First-principles data

According to DFT (PBEsol), zinc-blende BP [F-43m, #216] has an a-axis length of 4.521 Å, a density of 3.003 g cm⁻³, a mean NN distance of 1.958 Å and a d_min(B–any atom) of 1.958 Å. In experiments on it, a = 4.538 Å (zinc blende, single crystal, 100 K, single-crystal XRD) and the density is 2.97 g/cm³ (cubic, theoretical density).
At the DFT (PBE) level, Sc2In2AlGaN6 [Pm, #6] (-0.5% (010) biaxial strain) shows an a-axis length of 5.509 Å, a cell parameter along the b axis of 3.187 Å, a lattice constant c of 7.636 Å, a density of 6.196 g cm⁻³, a mean NN distance of 2.171 Å and a minimum first-shell distance around Sc of 2.172 Å.
At the DFT (r2SCAN) level, TaNb2N3 [P-6m2, #187] (-3% (0001) biaxial strain) shows an a-axis length of 2.860 Å, a lattice constant c of 8.743 Å, a density of 10.96 g cm⁻³, a mean NN distance of 2.200 Å, a minimum first-shell distance around N of 2.198 Å and a longest N bond length in the first coordination shell of 2.208 Å.
At the DFT (PBE) level, GaAl2P3 [Cc, #9] (+2.4% (010) biaxial strain) shows an a-axis length of 6.905 Å, a cell parameter along the b axis of 11.54 Å, a lattice constant c of 6.906 Å, a density of 2.774 g cm⁻³, a mean NN distance of 2.397 Å and a minimum first-shell distance around Ga of 2.403 Å.